hybrid DFT (HSE06) gives Ca<sub>2</sub>PdGe (space group Amm2, No. 38) a theoretical band gap of 0.00 eV.
hybrid DFT (HSE06) predicts that BiAlO<sub>3</sub> (space group P4mm, No. 99) has a theoretical band gap of 2.95 eV.
hybrid DFT (HSE06) predicts that CaBiIrO<sub>6</sub> (space group P-31c, No. 163) has a theoretical band gap of 0.15 eV.
r2SCAN+rVV10 gives C<sub>10</sub>H<sub>4</sub>Cl<sub>8</sub>N<sub>2</sub>Zn (space group P4<sub>2</sub>nm, No. 102) a theoretical band gap of 3.55 eV.
hybrid DFT (HSE06) predicts that Rb<sub>3</sub>CeNp<sub>3</sub>S<sub>8</sub> (space group R-3m, No. 166) has a theoretical band gap of 0.00 eV.
hybrid DFT (HSE06) gives LiBaUN<sub>3</sub> (space group P2<sub>1</sub>/m, No. 11) a theoretical band gap of 2.31 eV.
GW (G0W0@r2SCAN) predicts that MgAl2GeN4 (space group I-42m) has a theoretical band gap of 5.37 eV.
hybrid DFT (HSE06) gives KAtBr<sub>2</sub> (space group R-3m, No. 166) a theoretical band gap of 2.45 eV.
hybrid DFT (HSE06) predicts that TaCu<sub>3</sub>Po<sub>2</sub>Se<sub>2</sub> (space group Cmm2, No. 35) has a theoretical band gap of 1.51 eV.
hybrid DFT (HSE06) predicts that ZnNiF<sub>5</sub> (space group P2<sub>1</sub>/c, No. 14) has a theoretical band gap of 3.18 eV.
hybrid DFT (HSE06) gives KCrP2SeS6 (space group C2) a theoretical band gap of 3.04 eV.
hybrid DFT (HSE06) predicts that TaS3 (space group C2/m) has a theoretical band gap of 0.00 eV. When TaS3 (orthorhombic, C2221) is measured, the band gap is 0.14 eV (Peierls (CDW) gap, low-temperature state below 215 K, resistivity vs temperature).
hybrid DFT (HSE06) gives Ca<sub>5</sub>P<sub>8</sub> (space group C2/m, No. 12) a theoretical band gap of 1.88 eV.
r2SCAN+rVV10 gives RbNaVTe3 (space group Cmcm) a theoretical band gap of 0.35 eV.
hybrid DFT (HSE06) predicts that Ge<sub>2</sub>ON<sub>2</sub> (space group Cmc2<sub>1</sub>, No. 36) has a theoretical band gap of 4.12 eV.
hybrid DFT (HSE06) predicts that GaIrS<sub>3</sub> (space group P2<sub>1</sub>/m, No. 11) has a theoretical band gap of 1.93 eV.
hybrid DFT (HSE06) gives CoNbTe<sub>2</sub> (space group P3m1, No. 156) a theoretical band gap of 0.85 eV.
r2SCAN+rVV10 predicts that TlGeBr<sub>3</sub> (space group Pnma, No. 62) has a theoretical band gap of 2.45 eV.
hybrid DFT (HSE06) predicts that PdRhO<sub>4</sub> (space group P2<sub>1</sub>/c, No. 14) has a theoretical band gap of 0.63 eV.
r2SCAN+U predicts that MnAlO(PO<sub>4</sub>) (space group P2<sub>1</sub>/c, No. 14) has a theoretical band gap of 3.82 eV.
DFT (r2SCAN) predicts that Dy3S4 (space group I-43d) (remark: 4f levels left out) has a theoretical band gap of 0.00 eV.
DFT (r2SCAN) predicts that LaCu<sub>2</sub>GaGe (space group P4/nmm, No. 129) has a theoretical band gap of 0.00 eV.
hybrid DFT (HSE06) predicts that Ca<sub>4</sub>Bi<sub>2</sub>O<sub>9</sub> (space group P-3c1, No. 165) has a theoretical band gap of 3.14 eV.
DFT (r2SCAN) gives Nb<sub>3</sub>Co<sub>3</sub>C (space group Fd-3m, No. 227) a theoretical band gap of 0.00 eV.
hybrid DFT (HSE06) predicts that zinc-blende MnSe (space group F-43m, No. 216) has a theoretical band gap of 3.26 eV. Experiment gives MnSe (F-43m) a band gap of 3.4 eV (film).
DFT (r2SCAN) gives NaBeAsO<sub>4</sub> (space group I-4, No. 82) a theoretical band gap of 5.25 eV.
hybrid DFT (HSE06) gives langasite-type La<sub>3</sub>Zn<sub>3</sub>SbSi<sub>2</sub>O<sub>14</sub> a theoretical band gap of 5.22 eV.
hybrid DFT (HSE06) gives Na<sub>3</sub>Ag<sub>3</sub>ZnCl<sub>8</sub> (space group R-3m, No. 166) a theoretical band gap of 4.24 eV.
hybrid DFT (HSE06) predicts that ordered Cs<sub>0.5</sub>K<sub>0.5</sub>Au (space group Amm2, No. 38) has a theoretical band gap of 0.23 eV.
hybrid DFT (HSE06) gives Al<sub>2</sub>CrF<sub>9</sub> (space group P-3m1, No. 164) a theoretical band gap of 5.77 eV.
DFT (r2SCAN) predicts that Ti<sub>4</sub>MnPt<sub>5</sub> (space group Pmmm, No. 47) has a theoretical band gap of 0.00 eV.
r2SCAN+rVV10 predicts that Sr<sub>6</sub>PtBi<sub>2</sub> (space group P-62m, No. 189) has a theoretical band gap of 0.00 eV.